First-principles data

[PBEsol+DMFT at 600 K, paramagnetic] cobalt metaborate (I-4), double counting: following, kelvin: 600: E_g (DMFT, paramagnetic) = 5.6 eV, largest long-lived local moment of the paramagnet along a single axis from dynamical mean-field theory = 2.9 Bohr magnetons, maximum instantaneous local moment along a single axis (DMFT) = 2.90 Bohr magnetons
[PBEsol+DMFT at 600 K, paramagnetic] Li3Ni2AlO6 (C2/m), double counting: following, kelvin: 600: E_g (DMFT, paramagnetic) = 0.3 eV, largest long-lived local moment of the paramagnet along a single axis from dynamical mean-field theory = 1.0 Bohr magnetons, maximum instantaneous local moment along a single axis (DMFT) = 1.34 Bohr magnetons
[PBEsol+DMFT at 600 K, paramagnetic] LiCoBO3 (P-1), double counting: following, kelvin: 600: E_g (DMFT, paramagnetic) = 5.3 eV, largest long-lived local moment of the paramagnet along a single axis from dynamical mean-field theory = 2.9 Bohr magnetons, maximum instantaneous local moment along a single axis (DMFT) = 2.90 Bohr magnetons
[PBEsol+DMFT at 600 K, paramagnetic] Mn3WO6 (R3), double counting: following, kelvin: 600: E_g (DMFT, paramagnetic) = 2.8 eV, largest long-lived local moment of the paramagnet along a single axis from dynamical mean-field theory = 4.8 Bohr magnetons, maximum instantaneous local moment along a single axis (DMFT) = 4.85 Bohr magnetons
[PBEsol+DMFT at 600 K, paramagnetic] spinel mercury chromite, double counting: following, kelvin: 600: E_g (DMFT, paramagnetic) = 1.8 eV, largest long-lived local moment of the paramagnet along a single axis from dynamical mean-field theory = 2.9 Bohr magnetons, maximum instantaneous local moment along a single axis (DMFT) = 3.07 Bohr magnetons
[PBEsol+DMFT at 600 K, paramagnetic] spinel CoCr2O4 (Fd-3m), double counting: following, kelvin: 600: E_g (DMFT, paramagnetic) = 2.4 eV, largest long-lived local moment of the paramagnet along a single axis from dynamical mean-field theory = 2.9 Bohr magnetons, maximum instantaneous local moment along a single axis (DMFT) = 3.06 Bohr magnetons; vs experiment: CoCr2O4 (Fd-3m): band gap = 2.5 eV (single crystal, 10 K, optical conductivity onset from reflectivity)
[PBEsol+DMFT at 600 K, paramagnetic] TlVI4 (I41/a), double counting: following, kelvin: 600: E_g (DMFT, paramagnetic) = 0.9 eV, largest long-lived local moment of the paramagnet along a single axis from dynamical mean-field theory = 2.1 Bohr magnetons, maximum instantaneous local moment along a single axis (DMFT) = 2.36 Bohr magnetons
[PBEsol+DMFT at 600 K, paramagnetic] manganese(II) orthovanadate (R-3m), double counting: following, kelvin: 600: E_g (DMFT, paramagnetic) = 2.8 eV, largest long-lived local moment of the paramagnet along a single axis from dynamical mean-field theory = 4.8 Bohr magnetons, maximum instantaneous local moment along a single axis (DMFT) = 4.82 Bohr magnetons